Computed values

| Crystal | Symmetry | System | experimental value | Theory | Remark | Result |
|---|---|---|---|---|---|---|
| orthorhombic tridymite (SiO₂) | C222₁ | [100] axis strained by +2%, remaining dimensions unchanged | SiO2 (amorphous): electron mass 0.5 m_e (film, tunnelling effective mass, thermally grown thin oxide, Fowler-Nordheim tunnelling) | hybrid DFT (HSE06) | - | electron effective mass 0.55 m_e |
| Rb₃KIn₄P₄H₄ | R3m | - | - | DFT (r2SCAN) | - | volume 24.6 Å³/atom |
| Mn-Ag-Sn compound MnAg₂Sn | Fm3̄m | - | - | DFT (LDA) | - | formation energy 0.30 eV/atom |
| L12 NbRu3 | Pm-3m | -1.2% uniaxial strain along [110] | unstrained NbRu3 (phase not stated): band gap 0 eV (a metal, no gap) | vdW-DF3-opt1 | - | calculated band gap 0.00 eV |
| Li2HgSiSe3Te | Cm | - | - | DFT (PBEsol) | - | lattice constant a 8.352 Å; lattice constant b 8.176 Å; lattice constant c 7.105 Å; density 5.049 g/cm³; mean distance to the nearest neighbour 2.420 Å |
| Na-In compound NaIn₃ | Pm3̄m | - | - | DFT (r2SCAN) | - | volume 25.1 Å³/atom |
| Y-Au-Zn compound YAuZn | Pnma | - | - | DFT (r2SCAN) | - | density 9.571 g/cm³; mean distance to the nearest neighbour 2.747 Å; lattice constant a 6.968 Å; lattice constant b 4.508 Å; lattice constant c 7.760 Å; mean distance from the Y site to its 16 nearest neighbours 3.306 Å |
| sodium chromium hydride Na₃CrH₆ | C2/m | - | - | PET-OMat-S (machine-learned potential) | without LO-TO splitting | highest zone-center phonon 1636 cm-1 |
| AgSb2PSe2 | I-4m2 | - | - | DFT (PBEsol) | doubtful: it relaxed to a cell whose proportions differ from the given one's by over 8% | density of states within about 0.2 eV of the Fermi level 0.396 states/eV per atom |
| Fe4Co2PdNi | P4mm | at 6 GPa | - | DFT (PBEsol) | - | magnetic moment 1.89 μB/atom |
| HfSSe | P63mc | - | - | r2SCAN+rVV10 | - | volume 24.0 Å³/atom |
| indium sulfide InS | Pnnm | [100] axis strained by +3%, remaining dimensions unchanged | unstrained InS (Pnnm): band gap 1.9 eV (single crystal, 300 K, optical measurements) | hybrid DFT (HSE06) | - | calculated band gap 2.67 eV |
| Ru-Ir-Ni compound RuIr₆Ni | P4/mmm | - | - | PBEsol+DMFT | - | calculated band gap 0.00 eV |
| Sc-Co-Ga compound Sc₅Co₄Ga | P4/mmm | - | - | TASK | - | density of states within about 0.2 eV of the Fermi level 0.336 states/eV per atom; spin polarisation near the Fermi level 18.38 %; largest spin moment on one atom 1.177 μB |
| Sc-Ag-Ga-Sn compound Sc₆Ag₂Ga₃Sn | I4mm | - | - | r2SCAN-L | doubtful: it includes the strain energy of another functional's geometry | formation energy -0.45 eV/atom |
| Sc-Tl compound Sc₃Tl | Pm3̄m | - | - | vdW-DF-cx | - | elastic constant C44 37.57 GPa; Poisson's ratio (Hill average) 0.300; longitudinal speed of sound in a polycrystal 4.145 km/s; transverse speed of sound in a polycrystal 2.215 km/s; elastic Debye temperature 260.8 K |